Computed values

Q: What does SevenNet-0 (machine-learned potential) give for Y₅Si₂O₁₂ [C2/m, monoclinic]?
A: The bulk modulus is 159 GPa.

Q: What does HSE12s give for FeCoPd4Si10 [C2/m]?
A: The calculated band gap is 0.00 eV.

Q: What does r2SCAN+rVV10 give for C₈H₆Te₂ [P2₁/c, monoclinic] (remark: doubtful)?
A: The electron effective mass is 3.40 m_e.

Q: What does mBEEF give for La2Cu2AlInGa4 [Pmm2]?
A: The volume is 19.6 Å³/atom.

Q: What does PBEsol give for TiPtSi [P-62m, hexagonal]?
A: The formation energy is -1.03 eV/atom.

Q: What does HSE06 give for Na₂ZrSO₆ [R-3, rhombohedral]?
A: The calculated band gap is 4.81 eV.

Task: estimate the vdW-DF result for V2Se3 [P-31c] (on the lattice of Cr2Se3).
Answer: calculated band gap 0.00 eV

Task: estimate the rVV10 result for NaLiV2S4 [P-3m1] (on the lattice of NaLiTa2S4) (remark: doubtful: the gap is so narrow that the bands may be inverted).
Answer: electron effective mass 1.01 m_e

Experimentally, BaAu2P4 (Fddd) has a = 6.517, b = 8.867, c = 21.844 Å (293 K, diffraction, on the paper's own axes).
Task: estimate the HSE06 result for BaAu₂P₄ [Fddd, orthorhombic] (P = 4 GPa).
Answer: lattice constant a 6.461 Å, lattice constant b 8.724 Å, lattice constant c 21.19 Å, density 7.287 g/cm³, mean distance to the nearest neighbour 2.385 Å and shortest distance from P to its first shell of neighbours 2.184 Å

Task: estimate the HSE06 result for La₂LiAuIn₄ [Amm2, orthorhombic].
Answer: density of states within about 0.2 eV of the Fermi level 0.416 states/eV per atom

Task: estimate the MACE-MPA-0 (machine-learned potential) result for Y₂Sc₂O [P4/mmm, tetragonal].
Answer: volume 21.9 Å³/atom

Q: What does r2SCAN+D3(BJ) give for C6N6O3 [P21] (at 4 GPa)?
A: The electron effective mass is 2.13 m_e.